First-principles data

r2SCAN gives F6 K1 Li1 Ti1 (P312, trigonal) a volume of 14.8 Å³/atom.
r2SCAN gives Te6 Ti3 Tl1 (P-3m1, trigonal) a volume of 28.7 Å³/atom.
HSE06 gives Zn2TaN3 (Cmc21) a volume of 12.7 Å³/atom.
PBE0 gives As2 Ba2 O7 (P-1, triclinic) a volume of 17.0 Å³/atom.
r2SCAN+rVV10 gives ordered Ga0.25Al0.75 (Pm-3m, cubic) a volume of 16.1 Å³/atom.
When Ba1 Mg4 Si3 (P4/mmm) is measured, the volume is 22.90 Å³/atom (293 K, diffraction). r2SCAN predicts that Ba1 Mg4 Si3 (P4/mmm, tetragonal) has a volume of 22.8 Å³/atom.
r2SCAN+rVV10 gives B1 Se1 W1 (R-3m, rhombohedral) a volume of 14.3 Å³/atom.
r2SCAN gives Hf4 Se1 (I-42d, tetragonal) a volume of 21.2 Å³/atom.
r2SCAN+rVV10 predicts that Cl1 Dy1 S1 (P21/c, monoclinic) has a volume of 24.1 Å³/atom.
r2SCAN predicts that Cr4 Ga1 Se8 (F-43m, cubic) has a volume of 21.7 Å³/atom.
PBEsol predicts that Zr5Sb3S (P63/mcm) has a volume of 20.3 Å³/atom.
r2SCAN gives Na8 Sn3 (R-3m, rhombohedral) a volume of 27.3 Å³/atom.